First-principles data

formula; space group; case; theory; remark; result; observed
Sc3Ga2N5; C2/m; -2.25% biaxial strain in the (001) plane, other dimensions held; DFT-PBEsol; -; "mean nearest-neighbor separation 2.077 Å; shortest center-to-vertex distance in the Ga coordination polyhedron 2.029 Å; d_max from Ga to its first coordination shell 2.212 Å"; -
metacinnabar (HgS); -; -; PET-OMat-S (machine-learned potential); -; bulk modulus B0 47 GPa; HgS (phase not stated): bulk modulus 68.6 GPa
HfWSiGeO8; Imm2, no. 44; -; DFT-r2SCAN; -; calculated energy band gap 0.00 eV; -
zinc-blende AlP; F-43m; +3% uniaxial strain along [001], other dimensions held; DFT-PBEsol; -; "strain energy per atom 7.227 meV atom⁻¹; stress along the uniaxial loading direction (positive for tension) 3.771 GPa"; -
Sn2CGe; Pmn21, no. 31; -; DFT-PBEsol; -; V/N 21.4 Å3/atom; -
AuCuSn2; Pnnm, no. 58; under uniaxial strain of +2% in the [010] direction; DFT-PBEsol; -; electronic DOS in a window of about ±0.2 eV centered on the Fermi energy 0.330 states/eV per atom; -
beta-pyrochlore CsW2O6; -; -2% (001) biaxial strain; DFT-PBEsol; -; "strain energy per atom 10.16 meV atom⁻¹; mean biaxial stress (tension positive) -5.278 GPa"; -
Cd3O2Se; P-3m1, no. 164; -; DFT-r2SCAN; -; V/N 16.1 Å3/atom; -
LaAgOS; P3m1, no. 156; under uniaxial strain of +3.6% in the [1-100] direction; DFT (LDA); -; V/N 20.8 Å3/atom; unstrained LaAgOS (P4/nmm): volume 18.53 Å³/atom (diffraction)
Mn3Ge; P63/mmc, no. 194; -; DFT (LDA); doubtful: it includes the strain energy of another functional's geometry; E_f -0.01 eV per atom; -
SnSi3; P3m1; +1.6% biaxial strain in the (0001) plane, other dimensions held; DFT-HSE06; -; calculated energy band gap 0.39 eV; -
Hf4NbN5; I4/mmm; -; PET-MAD-S 1.6 (machine-learned potential); -; lowest ω_opt(Γ) (< 0 if imaginary) 57.13 cm⁻¹; -